Simulation summary

We ran vdW-DF3-opt1 on tetragonal Ba5CaGa2O2 [I4/mmm] and found that its density of states within about 0.4 eV of the Fermi level is 0.703 states/eV per atom. When tetragonal ScCuS2 [P-421m] is calculated with optB88-vdW, the formation energy is -1.5 eV per atom. We ran r²SCAN0+SOC on Ga4AlP3As2 [Imm2] and found that its calculated smallest direct gap is 2.850 eV. When tetragonal SrHg2Ge2 [I4/mmm] (fixed SrHg2In2 cell) is calculated with PBEsol+D3(BJ), the density of states within about 0.2 eV of the Fermi level is 0.332 states/eV per atom. When orthorhombic CrNiAuPd [Pmmm] is calculated with DFT-r2SCAN, the magnetic moment is 0.8 μB per atom. We ran DFT-r2SCAN on Fr2K2BrCl3 [Pm] and found that its static dielectric constant is 6. When monoclinic Cs5H3F2 [C2/m] (-1.2% biaxial strain parallel to (001)) is calculated with DFT-PBEsol, the volume is 28 Å³ per atom. When triclinic CsVOBrCl3 [P1] (-1% biaxial strain parallel to (100)) is calculated with DFT-PBEsol (remark: without LO-TO splitting), the highest zone-center phonon is 1042 cm⁻¹. When trigonal HfTi2Au9 [P-3m1] is calculated with DFT-PBEsol, the formation energy is -0.2 eV per atom. We ran DFT-HSE06 on orthorhombic Cu2ZnGeS2Te2 [Fmm2] (at a pressure of 4 GPa) and found that its calculated smallest direct gap is 0.613 eV. When LuAg2GaS4 [I-4] is calculated with MS-B86bl, the formation energy is -0.8 eV per atom. When tetragonal Hf3Ru2Pd [P4/mmm] is calculated with DFT-PBEsol, the lowest optical phonon at the zone centre (negative if imaginary) is 64.72 cm⁻¹. We ran SevenNet-0 (machine-learned potential) on Cr3Si-type Mo3Si and found that its volume is 15 Å³ per atom. Experiment gives Mo3Si (Pm-3n) a volume of 14.58 Å³/atom (diffraction). We ran DD-r²SCANH on orthorhombic Al5AsSb4 [Imm2] (at a pressure of 1 GPa) and found that its calculated band gap is 1.6 eV. We ran DFT-PBEsol on tetragonal CeAgO [P4/nmm] and found that its density is 7.787 g/cm³, its mean distance to the nearest neighbour is 2.518 Å, its lattice constant a is 3.892 Å, its lattice constant c is 7.433 Å and its mean distance from the Ce site to its 4 nearest neighbours is 2.291 Å. We ran OFR2 on TaGe2 [P6222] and found that its density of states within about 0.4 eV of the Fermi level is 0.311 states/eV per atom.